Ba₂SeH₂ in I4/mmm, uniaxially strained by -0.8% along [100] by PET-MAD-S 1.6 (machine-learned potential) → average volume per atom 24.0 Å³/atom
CO2 in P42/mnm, at 0.5 GPa by r2SCAN+D3(BJ) (remark: doubtful: two programs disagree under rVV10) → average volume per atom 13.3 Å³/atom; vs observed: CO2 (Pa-3) at ambient pressure: volume = 14.82 Å³/atom (150 K, diffraction)